Simulation summary

Ba4Au3Ge20 (Pm-3n)
functional: r2SCANh
remark: perhaps far from converged in the k-mesh
Debye temperature: 247 K
experiment: Debye temperature 235 K (type-I clathrate, diffraction, single-crystal XRD ADPs)

CaWO4 (I41/a)
functional: PBE0
Debye temperature: 344 K
experiment: Debye temperature 348.1 K (tetragonal, 295 K, from elastic constants, Hill average of single-crystal elastic constants)

skutterudite CoSb$_3$
functional: PBE0
Debye temperature: 351 K
experiment: Debye temperature 307 K (skutterudite)

rock-salt EuS (Fm-3m)
functional: r2SCAN0
Debye temperature: 284 K
experiment: Debye temperature 262 K (cubic)

B1 RbF
functional: HSE06+D3
Debye temperature: 232 K
experiment: Debye temperature 228 K

rock-salt RbBr
functional: r2SCAN0
Debye temperature: 141 K
experiment: Debye temperature 135 K (NaCl structure, 298 K, from Debye-Waller factors, X-ray/neutron diffraction or Mossbauer)

Tl-2212 (Cu$_2$CaBa$_2$Tl$_2$O$_8$)
functional: B3LYP
Debye temperature: 331 K
experiment: Debye temperature 250 K (calorimetric, low-temperature limit, approximate)

fcc Ca (#225)
functional: r2SCANh
Debye temperature: 242 K
experiment: Debye temperature 230 K (fcc)

Heusler SnHfNi$_2$
functional: PBE0
Debye temperature: 309 K
experiment: Debye temperature 280 K (calorimetric, low-temperature specific heat)

spinel Cr$_2$HgSe$_4$
functional: r2SCAN meta-GGA
Debye temperature: 240 K
experiment: Debye temperature 540 K (spinel, high temperature range)

sperrylite (PtAs$_2$)
functional: r2SCAN0
Debye temperature: 415 K
experiment: Debye temperature 325 K (approximate)

AlNdGe (#109)
functional: B3LYP
Debye temperature: 336 K

hcp Hf
functional: PBE0
Debye temperature: 286 K
experiment: Debye temperature 252 K (99.96% purity)

CsCl-type TlBr (Pm-3m)
functional: HSE06 hybrid DFT
Debye temperature: 110 K
experiment: Debye temperature 115 K

Pb (#225)
functional: B3LYP
Debye temperature: 100 K
experiment: Debye temperature 88 K (approximate value)

Ti$_2$CS (#194)
functional: r2SCANh
Debye temperature: 786 K
experiment: Debye temperature 745 K (hexagonal 211 MAX phase, ceramic, 300 K, from elastic constants, ultrasonic time-of-flight)

zinc-blende InAs
functional: HSE06 hybrid DFT
Debye temperature: 252 K
experiment: Debye temperature 262 K

Mn$_2$BaP$_2$ (#139)
functional: B3LYP
Debye temperature: 281 K
experiment: Debye temperature 348 K (ThCr2Si2-type tetragonal, single crystal, calorimetric, low-temperature heat capacity)

orthopyroxene MnGeO$_3$
functional: HSE06+D3
remark: D3 may have made this false; near a switch in D3
Debye temperature: 452 K
experiment: Debye temperature 230 K (orthopyroxene (enstatite type), calorimetric, from heat capacity between 15.6 and 29 K)

Zn2EuP2 (P-3m1, no. 164)
functional: HSE06 hybrid DFT
Debye temperature: 354 K

Al$_5$Co$_2$ (#194)
functional: HSEsol
Debye temperature: 654 K
experiment: Debye temperature 601 K (single crystal, calorimetric, relaxation calorimetry)

rock-salt RbI (Fm-3m)
functional: r2SCANh
Debye temperature: 113 K
experiment: Debye temperature 102 K (from elastic constants)

Nb$_2$CAs MAX phase
functional: HSE06+D3
Debye temperature: 603 K
experiment: Debye temperature 520 K (211 MAX phase, calorimetric)

rock-salt HfN (#225)
functional: PBE0
Debye temperature: 512 K
experiment: Debye temperature 421 K (calorimetric)

A15 AuNb$_3$
functional: HSEsol
Debye temperature: 335 K
experiment: Debye temperature 280 K (A15, calorimetric)

YAB (YAl3(BO3)4) (R32)
functional: HSEsol
Debye temperature: 788 K
experiment: Debye temperature 820 K (calorimetric, approximate, from specific heat at 1.5-25 K)

ZB GaAs
functional: r2SCANh
Debye temperature: 357 K
experiment: Debye temperature 344 K (zincblende, 300 K)

PtHg (P4/mmm)
functional: r2SCAN0
Debye temperature: 199 K
experiment: PtHg (phase not stated): Debye temperature 206 K (from two-phase Hg63Pt37 sample, Mössbauer recoil-free fraction)

stibnite Sb$_2$S$_3$
functional: r2SCANh
Debye temperature: 195 K
experiment: Debye temperature 310 K (orthorhombic)

rutile NiF$_2$ (#136)
functional: r2SCAN0
Debye temperature: 470 K
experiment: Debye temperature 461.9 K (rutile, 300 K, from elastic constants, from Hill average sound velocities at room temperature, ultrasonic pulse)

Ni$_3$TeO$_6$ (#146)
functional: PBE0
Debye temperature: 561 K

Fe3Si (Fm-3m)
functional: r2SCAN0
Debye temperature: 517 K
experiment: Debye temperature 437 K (calorimetric)